* HfZrMo4O16 (space group C2, monoclinic), +1% biaxial strain in the (001) plane: GW (G0W0@r²SCAN) computed electronic band gap 4.56 eV
* RuCo2NiIrAl5 (space group Amm2, orthorhombic): r²SCAN+rVV10 computed electronic band gap 0.00 eV
* Cr2NiAg (space group P4/mmm, tetragonal): HSE03 computed electronic band gap 0.00 eV
* C40 niobium disilicide (space group P6_222, hexagonal), -1.5% biaxial strain in the (10-10) plane: DFT (LDA) computed electronic band gap 0.00 eV; vs experiment: unstrained NbSi2 (P6222): band gap = 0 eV (a metal, no gap)
* C6H12N3OP (space group R3m, rhombohedral): HSE12s computed electronic band gap 5.61 eV
* WNiCu (space group Cmmm, orthorhombic): DFT (LDA) computed electronic band gap 0.00 eV
* HfTi2PtSe8 (space group P2/m), +3.6% shear strain between [100] and [010]: hybrid DFT (HSE06) (remark: doubtful) computed electronic band gap 0.30 eV
* K2AgAsSeS3 (space group Cm, monoclinic): DFT-PBEsol computed electronic band gap 0.88 eV
* Mn2GeSe4 (space group I-42m, tetragonal), -2.4% uniaxial strain along [001]: hybrid DFT (HSE06) computed electronic band gap 2.06 eV
* Hg3Zn5S6Te2 (space group P3m1), +1% uniaxial strain along [0001], other dimensions held: revPBE0 computed electronic band gap 1.23 eV
* NbNiGe (space group Pnma, orthorhombic), +2% biaxial strain in the (001) plane: TM computed electronic band gap 0.00 eV
* Ta2W3Mo2 (space group R-3m, rhombohedral), -2% biaxial strain in the (0001) plane: HSE12s computed electronic band gap 0.00 eV
* H6FeO3F3 (space group R3m): hybrid DFT (HSE06) (remark: not the ground state) computed electronic band gap 4.64 eV
* niobium trisulphide-I (space group P-1, triclinic), +0.8% biaxial strain in the (001) plane: DFT-PBEsol computed electronic band gap 0.33 eV; vs experiment: unstrained NbS3 (P-1): band gap = 1.0 eV (photoconduction edge)
* Te2AsPCl2 (space group Cm, monoclinic): HSE06+D3(BJ) computed electronic band gap 1.26 eV
* Ga8Se5S3 (space group P3m1): rev-vdW-DF2 computed electronic band gap 0.92 eV